Simulation summary

| Formula | Symmetry | System | Theory | Result | experimental value |
|---|---|---|---|---|---|
| KAg3Se2 | P-3m1 | - | r²SCAN | atomic volume 30 A^3/atom | KAg3Se2 (C2/m): volume = 23.98 Å³/atom (diffraction) |
| SrPb2Cl6 | P31m | wavelength: 1550 | at 1550 nm, r²SCAN carried to HSE06's gap by Miller's rule | largest effective NLO coefficient among phase-matching directions at 1550 nm 2.39 pm/V; NLO FOM d²/n³ (phase-matched, 1550 nm) 0.66 pm²/V²; powder d<sub>eff</sub> (λ = 1550 nm) 2.57 pm/V; largest nonlinear optical coefficient d over all directions at 1550 nm with all waves co-polarised 4.68 pm/V | - |
| cubic antiperovskite Ba<sub>3</sub>BiN | - | - | PBEsol | mass density 6.44 g cm⁻³; total density of states (TDOS) at E<sub>F</sub> 0.09 per eV per atom | - |
| hexagonal calcium copper phosphide CaCuP | P6<sub>3</sub>/mmc | - | DD-r²SCANH with spin-orbit coupling | lowest direct band-to-band transition energy minus band gap in DD-r2SCANH 1.00 eV | - |
| orthorhombic strontium calcium phosphide Sr<sub>2</sub>CaP<sub>2</sub> | Cmc2<sub>1</sub> | - | r²SCAN | theoretical E<sub>g</sub>^dir 1.74 eV | - |
| K2PbCl6 | P-31m | - | HSE06 | theoretical E<sub>g</sub>^dir 2.79 eV | - |
| hexagonal intermetallic La<sub>7</sub>Cu | P-6m2 | - | r²SCAN | formation energy per atom 0.0 eV/atom | - |
| cubic cesium bismuth fluoride Cs<sub>3</sub>BiF<sub>6</sub> | Fm-3m | - | HSE06 | optical dielectric constant 2.18; frequency of the lowest Γ-point optical mode -85 cm^-1; highest Γ-point phonon frequency including LO–TO splitting 460 cm^-1 | - |